MgZnO2 (P3m1), -1.5% biaxial strain in the (0001) plane
functional: HSE06@PBE
calculated smallest direct gap: 3.103 eV
measured: MgZnO2 (alloy, P63mc): band gap = 4.5 eV (film)

PtNiAl3 (P3m1), at 12 GPa
functional: CHGNet 0.3.0 (machine-learned potential)
volume: 14 Å³ per atom

tetragonal ordered Si0.25Ge0.75 (No. 115), ε_biax = -3% in the (001) plane, all other strains zero
functional: PET-MAD-S 1.6 (machine-learned potential)
energy relative to the unstrained cell: 21.70 meV/atom
mean in-plane stress, positive in tension: -5.687 GPa

MnZn3 (Pm-3m)
functional: PBEsol
remark: not the ground state
magnetic moment: 0.6 μB per atom